Calculated properties

Crystal  Symmetry  Case  Theory  Remark  Result  measured
HfZr4CN4  R3m  +3% biaxial strain in the (0001) plane, other dimensions held  optB86b-vdW  -  near-Fermi-level density of states (DOS, window half-width ≈ 0.2 eV) 0.326 states/eV per atom  -
monoclinic ZrTiCr2N4  P2/m  -  DFT-PBEsol  -  near-Fermi-level density of states (DOS, window half-width ≈ 0.2 eV) 0.258 states/eV per atom; DOS spin polarization near EF -63.92 %; largest local magnetic moment (spin contribution) 2.228 Bohr magnetons  -
hexagonal WMoRu6  P-6m2  -  DFT-PBE  -  near-Fermi-level density of states (DOS, window half-width ≈ 0.2 eV) 0.991 states/eV per atom  -
SnSiTe  P4/nmm  -  rev-vdW-DF2  -  near-Fermi-level density of states (DOS, window half-width ≈ 0.2 eV) 0.441 states/eV per atom  -
cubic CuBaF3  Pm-3m  -  rev-vdW-DF2  doubtful  near-Fermi-level density of states (DOS, window half-width ≈ 0.2 eV) 0.144 states/eV per atom  -
monoclinic Sn2VSiGe4  Pm  fixed Sn2PbSiGe4 cell  DFT-PBEsol  -  near-Fermi-level density of states (DOS, window half-width ≈ 0.2 eV) 0.467 states/eV per atom; DOS spin polarization near EF 76.10 %; largest local magnetic moment (spin contribution) 1.125 Bohr magnetons  -
orthorhombic IrPtGe2  Pmc21  -1.2% isotropic strain within the (010) plane  DFT-r2SCAN  -  near-Fermi-level density of states (DOS, window half-width ≈ 0.2 eV) 0.147 states/eV per atom  -
tetragonal MnFePt3Ni3  P-4m2  fixed MnFeCo3Ni3 cell  DFT-PBEsol  doubtful  near-Fermi-level density of states (DOS, window half-width ≈ 0.2 eV) 1.086 states/eV per atom; DOS spin polarization near EF 3.24 %  -
orthorhombic Co2NiAl  Pmmm  fixed Co2PtAl cell  DFT-PBE  -  near-Fermi-level density of states (DOS, window half-width ≈ 0.2 eV) 1.422 states/eV per atom; Fermi velocity averaged over the Fermi surface 1.875 10⁵ m/s; DOS spin polarization near EF -73.07 %; largest local magnetic moment (spin contribution) 1.292 Bohr magnetons  -
monoclinic Pt2Ir2SiGe3  Pm  -  DFT-PBE  -  near-Fermi-level density of states (DOS, window half-width ≈ 0.2 eV) 0.156 states/eV per atom  -
face-centered cubic Pd  -  pressure: 7.5 GPa  WC  -  near-Fermi-level density of states (DOS, window half-width ≈ 0.2 eV) 2.046 states/eV per atom; Fermi velocity averaged over the Fermi surface 3.099 10⁵ m/s  -
monoclinic HfCoNi2Si4  Pm  uniaxially strained by +2% along [100]  LAK  -  near-Fermi-level density of states (DOS, window half-width ≈ 0.2 eV) 0.382 states/eV per atom  -
tetragonal CuCl2  P4/mmm  -  DFT (LDA)  doubtful  near-Fermi-level density of states (DOS, window half-width ≈ 0.2 eV) 0.738 states/eV per atom  -
orthorhombic Ti2W  Cmmm  -  DFT-r2SCAN  -  near-Fermi-level density of states (DOS, window half-width ≈ 0.2 eV) 1.501 states/eV per atom  -
trigonal VW2CN2  P3m1  fixed NbW2CN2 cell  DFT-PBEsol  -  near-Fermi-level density of states (DOS, window half-width ≈ 0.2 eV) 0.382 states/eV per atom; direction-averaged Drude plasma frequency 4.095 eV; Drude ħω_p (ab-plane component) 4.205 eV; unscreened plasma frequency along c 3.866 eV; orientation-averaged ρλ product 12.42 10⁻¹⁶ Ω m²; product of resistivity and electron mean free path in the ab plane 12.02 10⁻¹⁶ Ω m²  -
hexagonal MoP  P-6m2  -  WC  -  near-Fermi-level density of states (DOS, window half-width ≈ 0.2 eV) 0.385 states/eV per atom; Fermi velocity averaged over the Fermi surface 6.280 10⁵ m/s  -
hexagonal RbFeCl3  P63/mmc  -2% isotropic strain within the (0001) plane  DFT-PBEsol  -  near-Fermi-level density of states (DOS, window half-width ≈ 0.2 eV) 1.044 states/eV per atom; DOS spin polarization near EF -100 %; largest local magnetic moment (spin contribution) 3.461 Bohr magnetons; energy relative to the unstrained structure 3.362 meV atom⁻¹; ⟨σ∥⟩ (tension positive) -0.934 GPa  unstrained RbFeCl3 (P63/mmc): ordered moment 2 μB (for Fe, 1.6 K, neutron powder diffraction)
hexagonal VWSe4  P-6m2  -  rev-vdW-DF2  -  near-Fermi-level density of states (DOS, window half-width ≈ 0.2 eV) 0.274 states/eV per atom; DOS spin polarization near EF -27.87 %; largest local magnetic moment (spin contribution) 0.837 Bohr magnetons  -
tetragonal Li2Au  I4/mcm  -  DFT-PBEsol  -  near-Fermi-level density of states (DOS, window half-width ≈ 0.2 eV) 0.297 states/eV per atom  -
cubic YAu2Tl  Fm-3m  -  WC  -  near-Fermi-level density of states (DOS, window half-width ≈ 0.2 eV) 0.451 states/eV per atom; Fermi velocity averaged over the Fermi surface 8.460 10⁵ m/s  -
monoclinic TiTaGeSi3  C2  fixed TiVGeSi3 cell  DFT-PBE  -  near-Fermi-level density of states (DOS, window half-width ≈ 0.2 eV) 0.250 states/eV per atom  -
orthorhombic ZrTiSi2  Pmmm  -  LDA (VWN)  -  near-Fermi-level density of states (DOS, window half-width ≈ 0.2 eV) 0.522 states/eV per atom; Fermi velocity averaged over the Fermi surface 4.492 10⁵ m/s  -
fcc Ca  Fm-3m  -2% uniaxial strain along [001]  RPBE  -  near-Fermi-level density of states (DOS, window half-width ≈ 0.2 eV) 1.315 states/eV per atom; energy relative to the unstrained structure 0.402 meV atom⁻¹; uniaxial stress (tension positive) -0.145 GPa  -
hexagonal HfWN2  P-6m2  -1.2% isotropic strain within the (0001) plane  DFT-PBE  -  near-Fermi-level density of states (DOS, window half-width ≈ 0.2 eV) 0.227 states/eV per atom; Fermi velocity averaged over the Fermi surface 2.825 10⁵ m/s; energy relative to the unstrained structure 5.602 meV atom⁻¹; ⟨σ∥⟩ (tension positive) -7.321 GPa  -
LaSi2  I4/mmm  -  DFT (LDA)  -  near-Fermi-level density of states (DOS, window half-width ≈ 0.2 eV) 0.498 states/eV per atom; Fermi velocity averaged over the Fermi surface 6.309 10⁵ m/s  -
HfTiSe2Te2  -  ultrathin sheet  DFT-PBEsol  -  near-Fermi-level density of states (DOS, window half-width ≈ 0.2 eV) 0.312 states/eV per atom  -
hexagonal CaPt5  P6/mmm  fixed BaPt5 cell  DFT-PBEsol  -  near-Fermi-level density of states (DOS, window half-width ≈ 0.2 eV) 0.619 states/eV per atom  -
trigonal Co2Pd  P-3m1  -  DFT-PBE  -  near-Fermi-level density of states (DOS, window half-width ≈ 0.2 eV) 0.886 states/eV per atom; Fermi velocity averaged over the Fermi surface 3.659 10⁵ m/s; DOS spin polarization near EF -61.88 %; largest local magnetic moment (spin contribution) 1.843 Bohr magnetons  -
tetragonal BaPdNiAs2  I-4m2  ε_biax = +1% in the (110) plane, all other strains zero  DFT-PBEsol  -  near-Fermi-level density of states (DOS, window half-width ≈ 0.2 eV) 0.705 states/eV per atom; energy relative to the unstrained structure 1.533 meV atom⁻¹; ⟨σ∥⟩ (tension positive) 1.200 GPa  -
cubic Na2AgMnF6  Fm-3m  -  DFT (LDA)  -  near-Fermi-level density of states (DOS, window half-width ≈ 0.2 eV) 0.172 states/eV per atom; DOS spin polarization near EF 100 %; largest local magnetic moment (spin contribution) 3.982 Bohr magnetons  -
α-SnO  P4/nmm  -  revPBE+D3(BJ)  -  near-Fermi-level density of states (DOS, window half-width ≈ 0.2 eV) 0.041 states/eV per atom  -
Ca2TiVO6  P4/mmm  -  DFT (LDA)  doubtful  near-Fermi-level density of states (DOS, window half-width ≈ 0.2 eV) 0.284 states/eV per atom  -